Q: What does HSE06+D3 give for chalcopyrite silver gallium sulfide (I-42d)?
A: The V/N is 20.9 Å³/atom.
In experiments on it, the volume is 21.30 Å³/atom (diffraction).

Q: What does VASP (HSE06 single points, Freysoldt) give for threefold-coordinated oxygen vacancy adjacent to Ta and Sr in polar HfO2 at Δμ(O) = −4 eV?
A: The trap depth Et for the first electron is 2.55 eV, the photoionization energy of the first trapped electron is 3.66 eV, the effective correlation energy U is 0.818 eV and the binding energy E_bind is 1.22 eV.

Q: What does band alignment (HSE06, as a correction to r2SCAN+rVV10) give for the (0001) surface plane of cadmium bromide (CdBr2) (R-3m)?
A: The min(CBO, VBO) vs. Si (HSE06) is 0.42 eV, the HSE06 conduction band offset relative to silicon is 0.42 eV and the hole barrier Φh from Si at the HSE06 level is 2.51 eV.

Task: estimate the r2SCAN+rVV10, against HSE06's band edges result for H_i in MgZn2S3 (Cmc21).
Answer: donor level of interstitial hydrogen below the conduction-band minimum 1.65 eV, acceptor transition level relative to the valence band maximum 2.23 eV and deepest defect energy level (above the VBM or below the CBM, whichever is closer) 1.65 eV

Q: What does DFT-PBEsol give for Lu3InSe6 (R-3)?
A: The computed Eg (direct) is 1.59 eV.

Q: What does r2SCAN+rVV10 give for the (10-12) surface of SrBe3O4 (P-62c)?
A: The E_surf is 1.56 J m⁻².

Q: What does DFT-r2SCAN give for ordered Rb0.375K0.625NbN2 (P-1)?
A: The net magnetic moment μ is 0.00 μ_B/atom.

Task: estimate the DFT-r2SCAN result for BaAl2 (P4/nmm).
Answer: net magnetic moment μ 0.00 μ_B/atom

Task: estimate the VASP (PBEsol with hybrid band edges) result for ZnTe, doped with 10^20.3 cm⁻³ P, grown at 1000 °C with anion share 0.4.
Answer: log10 of the free hole concentration p in cm⁻³ 20.18, log10 of the compensating charge concentration in cm⁻³ 19.6 and supersaturation expressed as a chemical potential difference 0.537 eV

Q: What does r2SCAN+rVV10 give for the (100) surface plane of ε-Au3In?
A: The E_surf is 1.05 J m⁻².

Task: estimate the DFT-PBE result for NiSi2 on Si, type B, 1/3 Al in plane 1, doped to 3 × 10²⁰ cm⁻³.
Answer: ideal work of adhesion 2.15 J m⁻²

Q: What does DFT-r2SCAN give for interstitial H in EuCu5 (P6/mmm)?
A: The binding energy Eb of one inserted H atom is 0.04 eV, the ΔV_rel(H_i) is 2.1 Å³ and the ΔM_tot of the cell on adding one H atom is -0.11 μ_B.